Computed values

LDA gives Ti4FeS8 (#12) a DOS near EF (about ±0.4 eV) of 0.536 states/eV per atom.
PBE gives BaMn2As2 (I4/mmm) (spins alternating (001) planes) a DOS near EF (about ±0.4 eV) of 0.739 states/eV per atom, a largest on-site spin moment of 2.038 μB and an energy relative to the FM-initialized state of 5.12 meV per Mn atom. In experiments on BaMn2As2 (tetragonal ThCr2Si2-type, I4/mmm), the ordered moment is 3.88 μB (for Mn, 10 K, neutron powder diffraction).
PBE predicts that NiPt5GeSi5 (#6) has a DOS near EF (about ±0.4 eV) of 0.232 states/eV per atom.
PW91 gives HfZr3Nb2N6 (P3m1) a DOS near EF (about ±0.4 eV) of 0.376 states/eV per atom.
PBE+D3(BJ) gives NbWS3Te (#25) (under uniaxial strain of +2.4% in the [001] direction, other dimensions fixed) a DOS near EF (about ±0.4 eV) of 0.444 states/eV per atom, a strain energy of 3.043 meV atom⁻¹ and a uniaxial stress σ (positive in tension) of 2.384 GPa.
PBEsol predicts that Y5Sb3 (P63/mcm) has a DOS near EF (about ±0.4 eV) of 0.762 states/eV per atom.
PBEsol gives FePt3 (#123) (+1.5% (001) biaxial strain, out-of-plane dimension fixed) a DOS near EF (about ±0.4 eV) of 0.968 states/eV per atom, a largest on-site spin moment of 3.273 μB, a strain energy of 10.72 meV atom⁻¹ and a half-trace of the in-plane stress tensor (compression negative) of 7.748 GPa. Measurements on unstrained FePt3 (phase not stated) find an ordered moment of 3.3 μB (for Fe).
LDA gives Ga3B3N5As (P3m1) (at 0.5 GPa) a DOS near EF (about ±0.4 eV) of 0.118 states/eV per atom.
PBEsol gives Ta4WN4Cl4 (#156) a DOS near EF (about ±0.4 eV) of 0.521 states/eV per atom.
LDA gives MnZnTiO4 (#74) (under uniaxial strain of +1.5% in the [001] direction, other dimensions fixed) a DOS near EF (about ±0.4 eV) of 0.302 states/eV per atom, a spin polarisation near the Fermi level of 44.49 % and a largest on-site spin moment of 4.477 μB.
revPBE predicts that Rh2Ni3Al10 (P4/mmm) (+4.5% biaxial strain in the (001) plane) has a DOS near EF (about ±0.4 eV) of 0.407 states/eV per atom.
PBEsol gives WMo2N3 (#194) a DOS near EF (about ±0.4 eV) of 0.460 states/eV per atom and an E − E(P-6m2 ordering) of -2.076 meV atom⁻¹.